Simulation summary

Q: What does PBE give for FeB-type TiSi in Pnma (remark: doubtful: it includes the strain energy of another functional's geometry)?
A: The formation enthalpy is -0.77 eV per atom.
Experimentally, it has a formation enthalpy of -145 kJ/mol (direct reaction calorimetry).

Q: What does r2SCAN give for P_Ge (site 6 of 6) in ordered Si0.5Ge0.5 in P1 (1 of 24 replaced)?
A: The calculated max. energy gap near EF is 0.658 eV and the calculated energy gap between occupied and unoccupied states is 0.000 eV.
In the lab, Si0.5Ge0.5 (alloy, amorphous) shows an optical gap of 1.43 eV (film, hydrogenated a-Si,Ge:H, about 50 at.% Ge, magnetron sputtered, Tauc plot).

Q: What does r2SCAN give for TiGe2O6 in C2?
A: The volumetric mass density is 3.549 g/cc, the average nearest-neighbour interatomic distance is 1.751 Å, the lattice constant a is 9.456 Å, the lattice constant b is 4.969 Å, the unit cell dimension c is 5.759 Å and the conventional unit cell angle β is 91.25 deg.

Task: estimate the optB88-vdW result for RhNiAl2 in P4/mmm (remark: doubtful: it includes the strain energy of another functional's geometry).
Answer: formation enthalpy -0.83 eV per atom

Q: What does PBE+D3(BJ) give for SeS in C2?
A: The bulk elastic modulus is 20 GPa.

Q: What does PBE+D3(BJ) give for Zr3TaSe8 in P2/m?
A: The lattice constant a is 6.043 Å, the lattice constant b is 3.644 Å, the unit cell dimension c is 12.65 Å, the volumetric mass density is 6.476 g/cc, the average nearest-neighbour interatomic distance is 2.641 Å and the conventional unit cell angle β is 90.02 deg.

Task: estimate the HSE06 result for B_Si (site 1 of 2) in ordered Sn0.25Si0.75O2 in Cmmm (1 of 6 replaced).
Answer: calculated max. energy gap near EF 4.112 eV, calculated energy gap between occupied and unoccupied states 0.232 eV, net spin magnetic moment per cell 1 μB and largest single-site spin moment (m_max) 0.334 μB

Task: estimate the BLYP result for Vac_Ir^× in rutile-type IrO2 (24-atom supercell).
Answer: electronic density of states near the Fermi level (within about 0.4 eV) 0.572 states/eV per atom

Q: What does r2SCAN+D3(BJ) give for a sheet of Pt4SSe7 in Pm (1 layer) (remark: doubtful)?
A: The ionization energy is 6.08 eV.

Task: estimate the PBE result for Li_i^× in ScGaO3 in R3c (40-atom supercell).
Answer: calculated max. energy gap near EF 3.748 eV and calculated energy gap between occupied and unoccupied states 0.000 eV

Q: What does r2SCAN+rVV10+SOC give for a nanosheet of PbSnSe2Te in R3m (thickness 1 layer) (remark: doubtful)?
A: The WF is 6.05 eV.

Task: estimate the PET-MAD-S 1.6 (machine-learned potential) result for Zr_La in LaB6 in Pm-3m (1 of 8 replaced).
Answer: energy of substitution 3.09 eV